Task: estimate the LDA result for ZrHfO4 [Pmmn].
Answer: total (electronic + ionic) dielectric constant 43
When Hf0.5Zr0.5O2 (orthorhombic Pca2_1 (ferroelectric), Pca21) is measured, the static permittivity is 32 (film, 10 nm, 300 K, capacitance-electric field measurement).